Calculated properties

Q: What does GLLB-SC give for ordered Mg0.5Zn0.5Se (No. 186) (at a pressure of 8 GPa)?
A: The calculated band gap is 3.6 eV.

Q: What does LDA+SOC give for Bi1 In2 Sb1 (No. 99)?
A: The density of states within about 0.2 eV of the Fermi level is 0.229 states/eV per atom and the mean Fermi velocity is 5.394 10⁵ m/s.

Q: What does DFT (PBE) give for B2 NiAl (Pm-3m)?
A: The volume is 12 Å³/atom.
When it is measured, the volume is 11.96 Å³/atom (diffraction).

Q: What does MACE-MPA-0 (machine-learned potential) give for In1 O8 Sc3 Zn2 (No. 8) ((010)-plane biaxial strain: +1%)?
A: The energy relative to the unstrained cell is 1.577 meV/atom and the mean in-plane stress, positive in tension is 1.972 GPa.